Computed values

According to SevenNet-l3i5+D3(BJ) (machine-learned potential), TaNbO5 (Pmm2) has a cell volume per atom of 12.7 Å^3/atom. At the HSE06@PBE level, h-boron nitride (uniaxial [11-20] strain of +1%) shows a theoretical electronic band gap of 4.80 eV. When unstrained BN (hexagonal, P63/mmc) is measured, the band gap is 5.9 eV. According to PET-MAD-S 1.6+D3(BJ) (machine-learned potential), ordered Ga0.5Al0.5As0.5Sb0.5 (R3m) (-1% isotropic strain within the (0001) plane) has a lowest optical-branch frequency at the BZ center (negative for an imaginary mode) of 57.94 cm-1. At the r2SCAN level, V4HfC3 (P6_3/mmc) shows a lattice parameter along the a axis of 2.942 Å, a unit-cell parameter c of 23.86 Å, a ρ_calc of 7.767 g/cm³, a mean distance to the closest neighbouring atom of 2.152 Å, a d_min(C–first shell) of 2.001 Å and a longest C bond length in the first coordination shell of 2.095 Å. According to LDA, AlBN2 (P-6m2) has a ΔHf of -0.74 eV/atom. According to PET-OMat-S (machine-learned potential), AlNi6Pt (P4/mmm) has a cell volume per atom of 11.7 Å^3/atom. At the PBE0@PBE level, Au4Li12SO11 (Amm2) (uniaxial [010] strain of +1.5%, laterally clamped) shows a theoretical smallest valence-to-conduction band gap at the same k-point of 3.677 eV. At the HSE06@PBE level, SnHfO4 (P-4m2) (5 GPa) shows a theoretical smallest valence-to-conduction band gap at the same k-point of 3.825 eV. At the PBEsol level, VTaSi4 (C2/m) shows a cell volume per atom of 13.5 Å^3/atom. At the PET-OMAD-S (machine-learned potential) level, ZrSi5C6 (P3m1) shows a ΔHf of -0.13 eV/atom. According to SevenNet-l3i5 (machine-learned potential), MgZnSn2O6 (R3) has a bulk elastic modulus of 141 GPa. At the PBEsol level, ordered Hf1.5Ti0.5N (Amm2) (uniaxial [001] strain of +2.4%) shows a lattice parameter along the a axis of 3.162 Å, a b of 7.460 Å, a unit-cell parameter c of 7.394 Å, a ρ_calc of 11.64 g/cm³, a mean distance to the closest neighbouring atom of 2.168 Å and a d_min(N–first shell) of 2.108 Å. At the PBEsol level, defect chalcopyrite mercury selenogallate (I-4) (uniaxial [001] strain of -1.5%) (remark: doubtful) shows an ε∞ (isotropic average) of 9.059 and a long-wavelength index of refraction (isotropic average) of 3.010. At the r2SCAN level, Ti2Ta2Ru5Al (Amm2) (-2% uniaxial strain along [001]) shows a cell volume per atom of 14.7 Å^3/atom. At the PBEsol level, fluorite-type PtAl2 (Fm-3m) shows a mean density of states in a window of roughly ±0.2 eV centred on EF of 0.390 states/eV per atom, an avg. Fermi velocity vF of 9.981 10⁵ m/s, a Voigt–Reuss–Hill shear modulus of 41.98 GPa, a Young's modulus (Voigt–Reuss–Hill average) of 114.5 GPa, a single-crystal elastic constant C11 of 186.9 GPa and a single-crystal elastic constant C12 of 116.1 GPa. At the PBE level, Cs2PdC2 (P-3m1) shows a single-crystal elastic constant C33 of 191.4 GPa, a single-crystal elastic constant C44 of 4.07 GPa and a Poisson's ratio (Voigt–Reuss–Hill average) of 0.320. At the RPBE+D3 level, CdTe (cadmium(II) telluride) (P3m1) (remark: doubtful: it includes the strain energy of another functional's geometry) shows an energy relative to wurtzite of 273.2 meV atom⁻¹. According to PBE, eta-AuSn4 (Ccce) has a cell volume per atom of 26.8 Å^3/atom. In experiments on AuSn4 (Aea2), the volume is 24.84 Å³/atom (diffraction). According to LDA, Co3SSe2 (P4/nmm) (remark: doubtful) has a mean density of states in a window of roughly ±0.4 eV centred on EF of 1.000 states/eV per atom and a spin polarization near EF of 6.15 %. According to LDA, monoclinic barium bismuth oxide (C2/m) has a theoretical electronic band gap of 0.00 eV. According to revTPSS, Al4Ni2TaTi (Pmm2) (shear strain of +2.25% between the [001] and [010] directions) (remark: doubtful: it includes the strain energy of another functional's geometry) has an elastic strain energy of 0.588 meV atom⁻¹. At the SevenNet-0+D3(BJ) (machine-learned potential) level, ordered BeZn0.5Cd1.5S3 (P1) shows a bulk elastic modulus of 70 GPa. According to revPBE, a 2D sheet of VS2 (vanadium(IV) sulfide) (uniaxial ΔL/L0 = +3% along the in-plane direction orthogonal to a shortest lattice vector) (remark: without LO-TO splitting) has a top zone-centre optical mode of 405 cm-1. According to PBE, ordered NiGe0.25Si0.75 (R3) has a lattice parameter along the a axis of 6.436 Å, a unit-cell parameter c of 8.015 Å, a ρ_calc of 6.787 g/cm³, a mean distance to the closest neighbouring atom of 2.385 Å, a d_min(Ge–first shell) of 2.451 Å and a longest Ge bond length in the first coordination shell of 2.500 Å. At the PBE level, Al2In (I4/mmm) (4 GPa) (remark: doubtful) shows an avg. Fermi velocity vF of 11.71 10⁵ m/s. According to PBE, Al2TiLaO6 (R32) has a ρ_calc of 5.348 g/cm³, a mean distance to the closest neighbouring atom of 1.968 Å, a lattice parameter along the a axis of 5.261 Å, a unit-cell parameter c of 13.09 Å and a mean distance d_avg of the 3 nearest atoms from the Ti site of 2.041 Å. At the LDA level, In2ScYN4 (Cm) shows a conduction-band effective mass of 0.17 m_e. According to PBEsol, ordered Ta0.5Nb0.5Al3 (P4/mmm) has a mean density of states in a window of roughly ±0.2 eV centred on EF of 0.132 states/eV per atom. At the GFN1-xTB (tight binding) level, GaAl4PAs4 (R3m) (-2% biaxial strain in the (0001) plane) shows a cell volume per atom of 21.4 Å^3/atom. At the GFN1-xTB (tight binding) level, ordered Si1.5Ge0.5C (Cm) (3 GPa) shows a cell volume per atom of 13.8 Å^3/atom. According to PBE, Al2GaN3 (Cm) (ordered Cm structure with 50% unlike-atom pairs) (remark: doubtful: it includes the strain energy of another functional's geometry) has a ΔHf of -1.01 eV/atom. At the MACE-MPA-0 (machine-learned potential) level, Ga2AlLuO6 (Cm) (remark: doubtful; without LO-TO splitting) shows a top zone-centre optical mode of 736 cm-1.